DFT results

crystal, space group, case, functional, remark, cell volume per atom [Å3/atom], experimental value
orthorhombic Sn₂Cd₃Ag₃, Pmm2, -, DFT-PBEsol, -, 20.7, -
monoclinic MnKCsF₅, C2/m, -, PBE+U, -, 18.3, -
rhombohedral LiAsF₆ (lithium hexafluoroarsenate), R3̄, -, DFT-PBE, doubtful, 12.8, -
orthorhombic Cu₂CsBr₃, Cmcm, -, DFT (r2SCAN), -, 30.2, volume 29.52 Å³/atom (diffraction)
trigonal SnPb₂Se₃, P3̄m1, at 3 gigapascals, DFT (r2SCAN), -, 27.3, -
CoPdSi2, P21, -, DFT-PBEsol, -, 12.2, -
orthorhombic InCuSTe, I2₁2₁2₁, -, AM05, -, 25.7, -
Cd3O2Se, P-3m1, -, DFT-PBEsol, -, 15.7, -